| formula | space group | system | theory | remark | mean atomic volume [Å^3/atom] | measured |
|---|---|---|---|---|---|---|
| NiCu3In2 | P-3m1, #164 | - | HISS | - | 14.5 | - |
| Mn3Zn2Al | Cmmm | - | r2SCAN+rVV10 | - | 13.5 | - |
| Ge2F2IBr | Cc, #9 | - | r2SCAN+rVV10+SOC | - | 23.9 | - |
| SrAu2MgGe | Imm2, #44 | - | BEEF-vdW | - | 23.5 | - |
| InGaAl4Sb6 | P3m1 | - | PBEsol | - | 29.9 | - |
| Cd4Se3O | P-43m, #215 | - | LAK | - | 26.5 | - |
| Cd4SSeTe2 | R3m | at 3 GPa | PBEsol | - | 22.9 | - |
| SnSiGe2 | P3m1 | - | PET-OMat-S (machine-learned potential) | - | 25.8 | - |
| In3BAs4 | Pmm2, #25 | - | GFN1-xTB (tight binding) | - | 22.9 | - |
| Ca2CdH6 | Fm-3m | - | PBEsol | - | 10.7 | - |
| SrCu2Al3 | P6/mmm | - | r²SCAN | - | 17.9 | - |
| Li2S | Pnma | -1% biaxial strain in the (100) plane | PET-OMat-S (machine-learned potential) | - | 14.2 | unstrained Li2S (Fm-3m): volume 15.62 Å³/atom (diffraction) |
| Hf2TaSe4Te2 | P3m1, #156 | - | r2SCAN+rVV10 | - | 25.9 | - |
| MgBe2S3 | Cc, #9 | - | optB86b-vdW | - | 16.9 | - |
| TaNb5As2P4 | Imm2, #44 | -2% biaxial strain in the (001) plane | PBEsol | - | 15.7 | - |
| W2Nb | Cmcm, #63 | - | MACE-MPA-0 (machine-learned potential) | - | 16.7 | - |
| ordered Cd0.5Zn0.5Te | R3m, #160 | - | MS1 | - | 31.7 | - |
| Zr4GaN3 | Pm-3m, #221 | - | TM | - | 14.0 | - |
| CaWS4 | I4_1/a, #88 | - | mBEEF | - | 25.4 | - |
| HfO2 | Pca2_1, #29 | -3% uniaxial strain along [001] | PET-MAD-S 1.6 (machine-learned potential) | - | 10.9 | unstrained HfO2 (P21/c): volume 11.53 Å³/atom (diffraction) |
| NaLi3TiS4 | P-43m, #215 | - | LAK | - | 23.1 | - |
| SnGe2N4 | Imma, #74 | - | r²SCAN | - | 11.0 | - |
| rock-salt MnSe | - | - | LDA | not the ground state | 16.7 | volume 20.66 Å³/atom (diffraction) |
| AlB3N4 | P-43m, #215 | - | GFN1-xTB (tight binding) | - | 7.2 | - |
| SrMoF6 | I4/m | +2% uniaxial strain along [110] | r²SCAN | - | 21.2 | - |
| Na3SbS2Se2 | Fmm2, #42 | - | r²SCAN | - | 25.1 | - |
| ordered Cd0.2Mg0.6Zn0.2S0.4Te0.6 | Cm, #8 | - | r²SCAN | - | 28.4 | - |
| ordered Mg0.25Cd0.5Zn0.25S | R3m, #160 | - | r²SCAN | - | 23.2 | - |
| Ba2GeO4 | Pnma | - | SevenNet-0 (machine-learned potential) | - | 17.7 | - |
| Ruddlesden-Popper Ba2SnO4 | I4/mmm | -0.8% biaxial strain in the (001) plane | TM | - | 16.3 | unstrained Ba2SnO4 (I4/mmm): volume 16.17 Å³/atom (diffraction) |
| CaAgPtGe2 | I-4m2, #119 | - | optB86b-vdW | - | 19.6 | - |
| InAl3P3Bi | P3m1 | at 3 GPa | r2SCAN+D3(BJ) | - | 23.1 | - |